{"compound": "O3 Si1 Zn1", "space_group": "C2/m", "method": "DFT (PBEsol)", "atomic volume [Å³/atom]": 10, "experiment": "O3 Si1 Zn1 (C2/c): volume 11.05 Å³/atom (diffraction)"}
{"compound": "zinc gallium aluminum oxide Zn6GaAl3O12", "space_group": "Cm", "method": "MACE-MPA-0 (machine-learned potential)", "atomic volume [Å³/atom]": 11}